DFT results

WNi2 (space group Cmcm) | HISS | V/N: 11.8 Å³/atom
cubic Ni2Sn (space group Fd-3m, no. 227) | SevenNet-0 (machine-learned potential) | G_H: 19.84 GPa | VRH-averaged elastic modulus E: 57.21 GPa | elastic stiffness c11: 180.3 GPa | elastic stiffness c12: 153.8 GPa | elastic stiffness c44: 26.07 GPa | Poisson's ratio ν_H in the Hill approximation: 0.441
MnMo3S8 (space group R-3m) | DFT-HSE06 | calculated band-gap energy: 0.00 eV
trigonal TaCrC (space group P3m1, no. 156), +1.5% biaxial strain in the (11-20) plane | DFT-r2SCAN | density of electronic states g(E) within roughly 0.2 eV on either side of the Fermi level: 0.446 states/eV per atom | mean Fermi speed: 3.935 10⁵ m/s | strain energy: 8.948 meV atom⁻¹ | mean in-plane stress σ_∥ (positive = tensile): 7.870 GPa
CaCuO2 (space group P4/mmm), +3% biaxial strain in the (100) plane | DFT (LDA) (remark: without LO-TO splitting) | highest phonon wavenumber at q = 0 (without LO–TO splitting): 682 cm⁻¹; vs experiment: CaCuO2 (infinite-layer, P4/mmm): highest zone-centre phonon = 573 cm⁻¹ (film, 300 K, infrared reflectivity)
rhombohedral Ti2Ru3Sb2 (space group R3m, no. 160) | DFT (LDA) (remark: doubtful: it includes the strain energy of another functional's geometry) | enthalpy of formation: -0.57 eV atom⁻¹
half-Heusler NbIrSn, +1.6% biaxial strain in the (001) plane | TASK | calculated band-gap energy: 0.92 eV
zinc-blende Si0.5Ge0.5 (space group F-43m, no. 216), +1.2% biaxial strain in the (110) plane | TPSSh | calculated band-gap energy: 0.97 eV; vs experiment: Si0.5Ge0.5 (alloy, amorphous): optical gap = 1.43 eV (film, hydrogenated a-Si,Ge:H, about 50 at.% Ge, magnetron sputtered, Tauc plot)